Calculations on SbGaN2 (P3m1) with DFT-PBE yield a mean atomic volume of 17 Å^3/atom.
Calculations on cassiterite (SnO2) (+2.25% shear strain between [100] and [001]) with DFT-PBE (remark: without LO-TO splitting) yield a highest-frequency Γ mode without LO–TO splitting of 708 1/cm. When unstrained SnO2 (P42/mnm) is measured, the highest zone-centre phonon is 781 cm⁻¹ (Raman).
With DFT-PBE, we obtain for tetragonal BaPbRu2O6 (I-42m) a near-Fermi-level density of states (DOS, window half-width ≈ 0.2 eV) of 0.444 states/eV per atom, a spin polarization near E_F of -24.53 % and a largest atomic spin magnetic moment of 1.290 μ_B.
With RPBE, we obtain for tetragonal Sc2Se2Te (I-4m2) (remark: without LO-TO splitting) a highest-frequency Γ mode without LO–TO splitting of 272 1/cm.
With DFT-PBEsol, we obtain for rhombohedral W2MoN3 (R3) (-1.6% biaxial strain in the (0001) plane) a near-Fermi-level density of states (DOS, window half-width ≈ 0.4 eV) of 0.641 states/eV per atom, an E(ε) − E(0) of 8.488 meV per atom and an average of the two in-plane principal stresses (tension taken as positive) of -7.031 GPa.
Calculations on monoclinic Y3Ga2Al3N8 (Cm) with DFT-PBEsol yield a theoretical density of 5.679 g/cm³, a mean nearest-neighbour distance of 2.125 angstrom, a length of lattice vector a of 20.40 angstrom, a b of 3.132 angstrom, a unit-cell edge length c of 5.513 angstrom and an angle between the a and c axes of the conventional cell of 95.90 degrees.
With DFT-r2SCAN, we obtain for trigonal LiCoInF6 (P321) a net magnetic moment μ of 0.3 μ_B/atom.
With DFT-PBE, we obtain for tetragonal ordered HfSn0.5Si0.5O4 (I-4m2) (-1.5% biaxial strain in the (001) plane) a mean atomic volume of 12 Å^3/atom.
Calculations on orthorhombic WAl2 (Cmmm) with DFT-PBE yield a mean atomic volume of 15 Å^3/atom.
With DFT-PBE, we obtain for Cr4ZnSiC2 (P-6m2) (-0.8% biaxial strain in the (0001) plane) a near-Fermi-level density of states (DOS, window half-width ≈ 0.2 eV) of 0.691 states/eV per atom.
With rev-vdW-DF2, we obtain for GeC (P63/mmc) (remark: without LO-TO splitting) a highest-frequency Γ mode without LO–TO splitting of 841 1/cm.
Calculations on monoclinic Pb3CdSe4 (C2/m) with DFT-PBE yield a mean atomic volume of 29 Å^3/atom.